DFT results

formula  space group  case  measured  method  remark  result
hexagonal Ga1 N3 Sr3  P6$_{3}$/m, hexagonal  -  volume 19.25 Å³/atom (235 K, diffraction)  PET-OMat-S (machine-learned potential)  -  volume 19.6 Å3/atom
orthorhombic B3 Co1 Ni2  Amm2, orthorhombic  -  -  r2SCAN meta-GGA  -  N(E) within ~0.4 eV of E$_{F}$ 0.373 states/eV per atom
trigonal Al6 As5 P1  P31m, trigonal  -  -  SevenNet-l3i5 (machine-learned potential)  -  Voigt–Reuss–Hill shear modulus 32.24 GPa; Hill-averaged Young's modulus 83.75 GPa; ω$_{max}$(Γ) of the simulation cell 395.4 cm-1; formation energy referenced to the P63mc phases of AlP and AlAs -0.638 meV per atom
hexagonal B1 N1  P$\bar{6}$m2, hexagonal  2D sheet, 1 layer  B1 N1 (hexagonal (h-B1 N1), P63/mmc): smallest direct gap 6.4 eV (film, 300 K, photocurrent spectroscopy)  non-SCC DFTB+LJ (tight binding)  -  computed minimum direct band gap 3.939 eV
Ge3Si11  R3m  neutral Ge vacancy (next to 4 Ge), 42-atom cell, Ge-rich  -  GGA-PBEsol  -  energy of formation 2.17 eV
rhombohedral ordered Hf$_{0.2}$Zr$_{0.6}$Ti$_{0.2}$N  R3m, rhombohedral  -  -  r2SCAN meta-GGA  -  unit cell dimension a 3.193 Å; length of lattice vector c 38.98 Å
monoclinic ordered Rb$_{0.5}$K$_{0.5}$LaTe$_{2}$  C2/m, monoclinic  -  -  vdW-DF-cx  -  computed minimum direct band gap 1.752 eV
NiZnAl4  I422  (100) surface, 12.1 Å film  -  GGA-PBEsol  -  electron work function 4.29 eV
Ag2ZnSnO4  C2/m  (010) surface, 8.0 Å film  -  GGA-PBE  doubtful: the k-points may have missed a band edge, or a crossing of bands  electron affinity 5.12 eV
NiAs-type SnCu (10$\bar{1}$0) surface  -  3.5 Å film  -  DFT-LDA  -  mean NN distance 2.507 Å; z$_{max}$ − z$_{min}$ of the slab's atomic positions 1.800 Å; smallest interatomic separation 2.468 Å
6H-CdI$_{2}$  P$\bar{3}$m1, trigonal  2D sheet, 2 layers  -  r2SCAN+D3(BJ)  -  VBM depth below vacuum 6.59 eV
monoclinic Bi1 Ge2 Sb1 Te5  Cm, monoclinic  -  -  HSE06 hybrid DFT  doubtful: the step to a band edge, which was taken from another method's bands, may not hold here  computed bandgap energy 0.20 eV
trigonal ordered W$_{0.5}$Mo$_{0.5}$S$_{0.75}$Se$_{1.25}$  P3m1, trigonal  neutral selenium on the tungsten site (SeW) (next to 3 S and 3 Se), 36-atom cell  -  PBE+D3(BJ)  -  average nearest-neighbor outward relaxation at the defect site 0.127 Å; maximum atomic displacement in the host lattice 0.196 Å
monoclinic ordered InP$_{0.4}$As$_{0.6}$  Cm, monoclinic  neutral arsenic on the phosphorus site (AsP) (site 1 of 2), 30-atom cell, from the pure elements  -  SevenNet-0 (machine-learned potential)  -  energy of formation -0.03 eV
C54 TiSi2  Fddd  (100) surface, 6.0 Å film  -  GGA-PBEsol  -  surface energy σ 2.38 J m-2
rhombohedral Ge1 N2 Zn1 (11$\bar{2}$0) surface  R3m, rhombohedral  6.4 Å film  -  DFT-LDA  -  VBM depth below vacuum 5.90 eV
monoclinic ordered InAs$_{0.8}$Sb$_{0.2}$  Cm, monoclinic  neutral interstitial antimony (Sb$_{\mathrm{i}}$), 30-atom cell, from the pure elements  -  GGA-PBEsol  -  energy of formation 2.47 eV
triclinic Al2 As5 B1 In2  P1, triclinic  -  -  GGA-PBEsol  -  unit cell dimension a 3.966 Å; b-axis lattice constant 5.695 Å; length of lattice vector c 10.61 Å
rhombohedral SbI$_{3}$  -  2D sheet, 2 layers  -  PET-OMat-S+D3(BJ) (machine-learned potential)  -  cleavage energy E$_{cl}$ 0.22 J m-2
orthorhombic Hf1 O4 Si1 (010) surface  Cmmm, orthorhombic  9.8 Å film  -  r2SCAN meta-GGA  -  VBM depth below vacuum 7.04 eV
orthorhombic Ge1 Ni1 Pd1 Si1 (100) surface  Pmn2$_{1}$, orthorhombic  7.0 Å film  -  MACE-MPA-0 (machine-learned potential)  -  surface energy σ 1.31 J m-2
cubic Co  Fm$\bar{3}$m, cubic  -  Co (cubic close-packed (fcc), nanocrystalline, Fm-3m): ordered moment 1.8 μB (film, 21.6 nm, for Co, 300 K, SQUID magnetometry)  GGA-PBE  -  N(E) within ~0.2 eV of E$_{F}$ 1.190 states/eV per atom; average Fermi velocity 3.681 10⁵ m/s; spin polarization near the Fermi level -74.46 %; largest single-site spin moment (m$_{max}$) 1.698 μ_B
WTa  Cmmm  (010) surface, 13.7 Å film  -  GGA-PBEsol  -  surface energy σ 3.01 J m-2
rhombohedral Al2 N1 P1 (11$\bar{2}$0) surface  R3m, rhombohedral  3.4 Å film  -  GGA-PBEsol  doubtful: it includes the strain energy of another functional's geometry  surface energy σ 0.64 J m-2
monoclinic Mg1 O3 Si1  C2/m, monoclinic  neutral vacant oxygen site (VO) (next to 1 Mg and 2 Si), 30-atom cell, from the pure elements  -  GGA-PBEsol  -  energy of formation 6.62 eV
tetragonal B1 P1 S4  I$\bar{4}$, tetragonal  -  B1 P1 S4 (alloy, Ibam): band gap 3.3 eV (UV-vis-NIR spectroscopy)  r2SCAN meta-GGA  -  computed largest eigenvalue gap in the neighborhood of the Fermi level 2.858 eV; computed energy of the lowest unoccupied state relative to the highest occupied state 2.858 eV
trigonal Al1 B1 N2 (11$\bar{2}$0) surface  P3m1, trigonal  5.7 Å film  -  DFT-LDA  -  electron affinity 3.07 eV
GeSSe  -  neutral S-on-Se antisite in a sheet, 36-atom cell  -  DFT-LDA  doubtful  VBM depth below vacuum 6.03 eV
tetragonal C1 N2 Nb4  I$\bar{4}$m2, tetragonal  -  -  PET-OMat-S (machine-learned potential)  -  lowest optical phonon frequency at Γ (imaginary shown as negative) 147.8 cm-1
orthorhombic ordered SnS$_{1.5}$Se$_{0.5}$  Ima2, orthorhombic  substitutional tellurium on the selenium site (TeSe), 1 in 4  -  GGA-PBE  doubtful  energy of substitution 0.58 eV
trigonal Al10 Nb1 Ti1  P312, trigonal  substitutional tin on the aluminum site (SnAl) (site 2 of 5), 1 in 30  -  GGA-PBEsol  -  unit cell dimension a 4.988 Å; length of lattice vector c 9.058 Å; avg. dopant–NN distance (12 neighbors) 2.904 Å; atomic volume change ΔΩ/Ω$_{0}$ 1.420 %
trigonal ordered In$_{0.5}$Al$_{0.5}$Sb (11$\bar{2}$0) surface  P3m1, trigonal  6.7 Å film  -  rSCAN  -  computed bandgap energy 0.74 eV